DFT results

At the QSGW with the vertex level, K2NiF4-type ZrBa₂S₄ (structure from r2SCAN with the rVV10 vdW correction) shows a calculated least direct gap of 2.03 eV.
At the AM05 level, tetragonal lithium tetraborate (space group #110) shows a calculated least direct gap of 5.85 eV. Experimentally, it has an optical gap of 7.3 eV (absorption edge).
At the B3LYP level, tetragonal lead(II) oxide (space group #129) (remark: it relaxed far from the starting structure) shows a calculated least direct gap of 3.10 eV. As measured, it has a smallest direct gap of 2.84 eV (300 K, optical absorption).
At the r2SCANh level, dreyerite (bismuth vanadate) shows a calculated least direct gap of 3.60 eV.
At the MS2 level, tetragonal PdCs₂Se₈ (space group #142) shows a calculated least direct gap of 1.59 eV.
According to LAK, Na2Ti3O7 (space group P21/m) has a calculated least direct gap of 3.65 eV. Measurements on Na2Ti3O7 (P21/m) find an optical gap of 3.7 eV (pristine, undoped, UV-vis diffuse reflectance).
According to B3LYP, zinc-blende aluminum phosphide (space group #216) (r²SCAN-relaxed geometry) has a calculated least direct gap of 4.59 eV. Experimentally, it has a smallest direct gap of 3.62 eV (zincblende, 300 K, excitonic gap, photoluminescence).
According to HSEsol, K2O2 (space group Cmce) has a calculated least direct gap of 4.20 eV.
According to RPBE, rhombohedral LaAlO3 (space group R-3c) has a calculated least direct gap of 4.17 eV. Measurements on it find a band gap of 5.6 eV (single crystal, optical measurement).
At the PBE+U level, orthorhombic VPbO₃Cl (space group #62) shows a calculated least direct gap of 2.55 eV. As measured, VPbO3Cl (Pnma) has a band gap of 2.25 eV (powder, diffuse reflectance).
At the HSE06 level, Zn3P2S8 (space group P-4n2) shows a calculated least direct gap of 3.56 eV. In experiments on Zn3P2S8 (P-4n2), the band gap is 3.12 eV (optical).
At the PBE+D3 level, galena (lead sulfide) (space group #225) shows a calculated least direct gap of 0.36 eV. Measurements on PbS (Fm-3m) find a smallest direct gap of 0.41 eV (rocksalt, 300 K).
According to G₀W₀@PBE, B2 thallium chloride (structure from r2SCAN with the rVV10 vdW correction) has a calculated least direct gap of 3.32 eV. As measured, it has a smallest direct gap of 3.42 eV.
At the HSE06+D3 level, KYbSiS4 (space group P21) shows a calculated least direct gap of 2.16 eV.
At the HSEsol level, tetragonal zinc fluoride shows a calculated least direct gap of 6.08 eV. Experimentally, it has a band gap of 7.0 eV.
At the HSE06 level, orthorhombic HgBa₂S₅ (space group #62) (structure from r2SCAN with the rVV10 vdW correction) shows a calculated least direct gap of 2.67 eV.